We ran AM05 on chalcopyrite AgAlS2 (at a pressure of 1.5 GPa) and found that its mean atomic volume is 20.4 Å³/atom. In the lab, AgAlS2 (I-42d) at ambient pressure shows a volume of 20.80 Å³/atom (diffraction).

When B11 AgTi (space group P4/nmm) is calculated with LDA, the D(E) averaged from about 0.2 eV below to about 0.2 eV above E_F is 0.615 states/eV per atom.

We ran r²SCAN on β-MoGe2 (-3.6% uniaxial strain parallel to [100]) and found that its mean atomic volume is 14.7 Å³/atom. In experiments on unstrained MoGe2 (Pnma), the volume is 15.65 Å³/atom (diffraction).

We ran PET-MAD-S 1.6 (machine-learned potential) on K2CdSiTe4 (space group I-42m) and found that its frequency of the lowest Γ-point optical mode (negative values denote imaginary frequencies) is 45.18 cm-1.